Calculations on calcium squarate [I4_1/amd] (uniaxially strained by -0.8% along [100]) with TM (remark: doubtful) yield a harmonic average of the effective mass of holes over crystal directions of 3.107 m0.
With DFT-r2SCAN, we obtain for NaAlS2 [I-42d] a harmonic average of the effective mass of holes over crystal directions of 0.807 m0.
With r2SCAN+D3(BJ), we obtain for C5FeO5 [C2/c] (-2% biaxial strain in the (001) plane) (remark: doubtful) a harmonic average of the effective mass of holes over crystal directions of 6.021 m0.
With DFT-r2SCAN, we obtain for half-Heusler TiPdGe a harmonic average of the effective mass of holes over crystal directions of 0.769 m0 and an energy difference ΔE with respect to the Pnma phase of 64.96 meV atom⁻¹.
Calculations on C10H4F3NO2S [P21/c] with HSE06+D3(BJ) (remark: doubtful) yield a harmonic average of the effective mass of holes over crystal directions of 5.272 m0.
With r2SCAN+rVV10, we obtain for tetragonal CHN [I4mm] (at 2 GPa) (remark: doubtful) a harmonic average of the effective mass of holes over crystal directions of 2.071 m0.
Calculations on Cd4MgS5 [I-4m2] with DFT-r2SCAN yield a harmonic average of the effective mass of holes over crystal directions of 0.464 m0, a Hill-averaged shear modulus GH of 17.83 GPa, an E_Hill of 48.75 GPa, a stiffness matrix element C11 of 91.50 GPa and a stiffness matrix element C12 of 37.98 GPa.
Calculations on Mg2HgZnTe4 [R3m] with DFT-r2SCAN yield a harmonic average of the effective mass of holes over crystal directions of 0.240 m0.
Calculations on Sr3Zn3SeTeS4 [C2] with DFT-PBEsol yield a harmonic average of the effective mass of holes over crystal directions of 0.518 m0.
Calculations on Al5As4P [I-4] with PBEsol+D3(BJ) yield a harmonic average of the effective mass of holes over crystal directions of 0.257 m0.
Calculations on CH7F5N6O2S [P-1] (P = 2 GPa) with mBEEF (remark: doubtful) yield a harmonic average of the effective mass of holes over crystal directions of 7.590 m0.
With SCAN, we obtain for 9R perovskite barium metasilicate ((0001) biaxial strain, ε = +1.5%) a harmonic average of the effective mass of holes over crystal directions of 1.851 m0.
Calculations on ZnGa2SSe3 [P1] with DFT-PBEsol yield a harmonic average of the effective mass of holes over crystal directions of 0.304 m0.
Calculations on Mg2AlSbN4 [Pmn2_1] (under uniaxial strain of +1.5% in the [001] direction, other dimensions fixed) with DFT-r2SCAN yield a harmonic average of the effective mass of holes over crystal directions of 1.405 m0, an E(ε) − E(0) of 2.115 meV atom⁻¹ and a uniaxial stress (+ tensile, − compressive) of 3.837 GPa.
With optB86b-vdW, we obtain for Zn2HgS2Te [I-4m2] (P = 6 GPa) a harmonic average of the effective mass of holes over crystal directions of 0.165 m0.
With r2SCAN+D3(BJ), we obtain for NaAg2PCl6 [R3] a harmonic average of the effective mass of holes over crystal directions of 1.240 m0.
Calculations on Be2Si2P3Bi [C2] with DFT (LDA) (remark: doubtful: the gap is so narrow that the bands may be inverted) yield a harmonic average of the effective mass of holes over crystal directions of 0.309 m0.
Calculations on CdBe4S2Se3 [Imm2] with DFT-r2SCAN (remark: doubtful) yield a harmonic average of the effective mass of holes over crystal directions of 0.575 m0.
Calculations on KAlBiH [P3m1] with DFT-r2SCAN yield a harmonic average of the effective mass of holes over crystal directions of 0.142 m0, a Hill-averaged shear modulus GH of 16.95 GPa, an E_Hill of 41.55 GPa, a stiffness matrix element C11 of 69.25 GPa and a stiffness matrix element C12 of 20.36 GPa.
Calculations on RaSnCl6 [R-3] with DFT-PBEsol yield a harmonic average of the effective mass of holes over crystal directions of 1.801 m0, a Hill-averaged shear modulus GH of 11.60 GPa, an E_Hill of 29.66 GPa, a stiffness matrix element C11 of 28.55 GPa and a stiffness matrix element C12 of 12.36 GPa.
With DFT-r2SCAN, we obtain for CsYHgSe3 [Cmcm] a harmonic average of the effective mass of holes over crystal directions of 0.492 m0.
Measurements on MoSe2 (P63/mmc) find a hole mass of 0.6 m_e (monolayer, 80 K, micro-ARPES). Calculations on 3R-molybdenum diselenide [R3m] (under uniaxial strain of +2% in the [0001] direction, other dimensions fixed) with GFN1-xTB (tight binding) (remark: doubtful: it relaxed to a cell whose proportions differ from the given one's by over 8%) yield a harmonic average of the effective mass of holes over crystal directions of 1.599 m0, an E(ε) − E(0) of 1.438 meV atom⁻¹ and a uniaxial stress (+ tensile, − compressive) of 1.046 GPa.
Calculations on Cd5MgS5Se [Cm] with GLLB-SC yield a harmonic average of the effective mass of holes over crystal directions of 0.557 m0.
With rVV10, we obtain for C8H8N2O2 [C2/c] (at 4.5 GPa) (remark: doubtful) a harmonic average of the effective mass of holes over crystal directions of 2.357 m0.